Simulation summary

Calculations on a (1 0 1) slab of Cs$_{2}$GeCl$_{4}$ (P2$_{1}$2$_{1}$2, #18) with r2SCAN+rVV10 yield an E$_{surf}$ of 0.19 J/m2.
With r2SCANh, we obtain for Al$_{16}$Y$_{8}$PN$_{23}$ (Pm, #6) a formation energy from the elements of -1.61 eV/atom.
With DFT-r2SCAN, we obtain for Ru7Nb3O20 (P21/m) a bulk modulus B$_{0}$ of 236 GPa.
With DFT-r2SCAN, we obtain for Os2ZrSi (Fm-3m) a modulus of rigidity of 110 GPa and a Young's modulus of 288 GPa.
With DFT-r2SCAN, we obtain for the (0001) surface of Cu5O3 (P-3m1) an E$_{surf}$ of 0.24 J/m2.
With DFT-r2SCAN, we obtain for a (0 0 1) slab of Hg$_{2}$Ag$_{3}$Sc (P2$_{1}$/m, #11) a workfunction of 4.32 eV.
With DFT-PBEsol, we obtain for Ga$_{5}$InSb$_{29}$ (P3m1, #156) a volume per atom of 29.4 Å³ per atom.
Calculations on Ti$_{6}$BiPb$_{17}$O$_{36}$ (Cm, #8) with r2SCAN+rVV10 yield a formation energy from the elements of -1.77 eV/atom.
With DFT-r2SCAN, we obtain for Hf3Pd5In (P4/nmm) a modulus of rigidity of 45 GPa and a Young's modulus of 123 GPa.
Calculations on RhSn$_{12}$Ge$_{2}$TaO$_{32}$ (Fmmm, #69) with DFT-HSE06 yield a calculated energy band gap of 2.10 eV.
In the lab, GaTe (C2/m) shows a volume of 29.94 Å³/atom (diffraction). Calculations on GaTe (R3m) with r2SCAN+rVV10 yield a volume per atom of 30.4 Å³ per atom.
With DFT-PBEsol, we obtain for the (110) surface of Lu3Ru4Ge13 (Pm-3n) a workfunction of 4.23 eV.
Calculations on PbPt$_{2}$Sm$_{5}$ (I4/mcm, #140) with DFT-r2SCAN yield a volume per atom of 27.5 Å³ per atom.
With DFT-r2SCAN, we obtain for a (1 1 0) slab of AlRuFeTa (F-43m, #216) (no spin) an E$_{surf}$ of 3.05 J/m2.
Calculations on Hf$_{2}$Ba$_{3}$O$_{7}$ (I4/mmm, #139) with DFT-HSE06 yield a calculated direct gap E$_{g}$^dir of 5.29 eV and a calculated electronic band gap E$_{g}$ with SOC included of 5.17 eV.
With r2SCAN+rVV10, we obtain for BaLa7SbAs5S2 (Pmma) a volumetric mass density of 5.80 g/cm3, a formation energy with respect to competing phases of 39 meV atom⁻¹, an E$_{coh}$ per atom of 5.44 eV/atom and a N(E$_{F}$) of 0.19 per eV per atom.